First-principles data

Formula; Space group; System; Method; Result; experiment
ordered In0.75Al0.25N; Cm, no. 8; -; hybrid DFT (HSE06); "computed minimum direct energy gap 1.47 eV; computed Eg^SOC 1.47 eV; density ρ 6.31 g cm⁻³; decomposition energy ΔEd (compound minus competing phases) 126 meV per atom"; -
ScGaO3; R-3; -; DFT (r2SCAN); "density ρ 5.08 g cm⁻³; decomposition energy ΔEd (compound minus competing phases) 56 meV per atom; atomization energy per atom 5.99 eV atom⁻¹"; -
Pd2SnSe3; P-3m1, no. 164; -; r2SCAN+rVV10; "bandwidth of hyperbolic dispersion 0.00 eV; metric chroma (C*) 6; L* 82; CIELAB a* -3; CIE b* 5; lowest principal plasma energy 3.23 eV"; -
ZnNiSi2O6; C2/c, no. 15; -; r2SCAN+U, with HSE06's ε∞; total (electronic + ionic) dielectric constant 7.1; -
Co3Pt8; C2/m, no. 12; (31-2) facet; DFT (r2SCAN); work function Φ 5.35 eV; -
Ag2InGaO4; C2/m; temperature: 300; hybrid DFT (HSE06); phonon thermal conductivity along c at 300 K from Boltzmann transport calculations with the HSE06 hybrid functional 10.65 W m-1 K-1; -
CaAg2Si2; I4/mmm, no. 139; -; isotropic Eliashberg theory in r2SCAN; superconducting critical temperature Tc (isotropic Migdal–Eliashberg, r2SCAN, with any spin–orbit coupling correction) 0.0 K; -
Ruddlesden-Popper barium orthoplumbate; I4/mmm, no. 139; -; hybrid DFT (HSE06); "high-frequency dielectric constant ε∞ 4.28; minimum optical phonon frequency at q = 0 68 cm^-1; highest optical phonon frequency for q → 0 including the nonanalytic term 630 cm^-1"; -
Ta5Ga2C3; R-3m, no. 166; (01-12) facet; DFT (r2SCAN); surface energy γ 2.09 J/m²; -
Sr3W2O9; C2/c, no. 15; -; r2SCANh, of the electrons alone, at long wavelengths; "optical anisotropy Δn 0.111; refractive index n 2.027"; -
Y3InO6; Pnnm, no. 58; -; DFT (r2SCAN); computed VBM–CBM gap 3.20 eV; Y1.5In0.5O3 (alloy, Ia-3): band gap = 4.7 eV (film, UV-vis transmission)
Dy2CO; I41/amd, no. 141; (100) facet; DFT (r2SCAN); surface energy γ 1.11 J/m²; -
BiNiTe; P213; (100) surface, no spin; r2SCAN+rVV10; work function Φ 4.44 eV; -
Nb6GaC4; Cmcm, no. 63; -; DFT (r2SCAN); phonon-limited resistivity at 300 K along the most conductive direction (r2SCAN) 46.71 μΩ-cm; -
AlB2-type chromium diboride; -; -; DFT (r2SCAN); heat of formation -0.35 eV atom⁻¹; formation enthalpy = -31 kcal/mol (C32, hexagonal)
La3SbO; Pm-3m; (310) surface; r2SCAN+rVV10; surface energy γ 0.94 J/m²; -